DFT results

Measurements on YTaO4 (M' monoclinic, P2/c) find a formation enthalpy of -2067 kJ/mol, or -3.571 eV/atom (powder, 298 K, oxide melt solution calorimetry with literature oxide enthalpies). r2SCAN+rVV10 predicts that scheelite-type YTaO4 (remark: doubtful: it includes the strain energy of another functional's geometry) has a formation energy per atom of -3.6 eV/atom. PBEsol gives Sc4Al3N7 (space group Immm) a formation energy per atom of -1.7 eV/atom. AM05 gives CrNiO2 (space group P3m1) (remark: doubtful: it includes the strain energy of another functional's geometry) a formation energy per atom of -0.9 eV/atom. MACE-MPA-0 (machine-learned potential) predicts that Cd3SiTe (space group Pmmm) (remark: doubtful: it relaxed to a cell whose proportions differ from the given one's by over 8%) has a formation energy per atom of 0.1 eV/atom. PBEsol gives Au2C (space group P42/mnm) a formation energy per atom of 1.4 eV/atom. PBEsol predicts that Pb3Si (space group P-6m2) has a formation energy per atom of 0.3 eV/atom. r2SCAN gives Ta3Nb3C4 (space group P3m1) a formation energy per atom of -0.5 eV/atom. WC gives ScAlO3 (space group C2/m) (remark: doubtful: it includes the strain energy of another functional's geometry) a formation energy per atom of -3.3 eV/atom. PET-OMat-S (machine-learned potential) predicts that TaSi3C2Ge2 (space group P3m1) (remark: doubtful: it includes the strain energy of another functional's geometry) has a formation energy per atom of 0.2 eV/atom. PET-MAD-S 1.6 (machine-learned potential) predicts that ordered Ba0.5Sr0.5Mg2Bi2 (space group P-3m1) has a formation energy per atom of -0.8 eV/atom. PBE+D3(BJ) predicts that Ag3In4Sb (space group Pm) (remark: doubtful: it includes the strain energy of another functional's geometry) has a formation energy per atom of 0.0 eV/atom. Experiment gives NaBi (P4/mmm) a formation enthalpy of -15.6 kcal/mol (298 K). SCAN gives CuAu-type NaBi a formation energy per atom of -0.4 eV/atom. PET-OMat-S (machine-learned potential) gives Fe3Pt2 (space group I4/mmm) a formation energy per atom of -0.2 eV/atom. PBE predicts that TaSiGe2 (space group P3m1) has a formation energy per atom of 0.6 eV/atom. SevenNet-l3i5+D3(BJ) (machine-learned potential) predicts that ordered K0.5Li0.5Ta0.5Nb0.5O3 (space group R3) has a formation energy per atom of -2.6 eV/atom. PET-MAD-S 1.6 (machine-learned potential) gives SnSi5C3Ge3 (space group P3m1) a formation energy per atom of 0.2 eV/atom.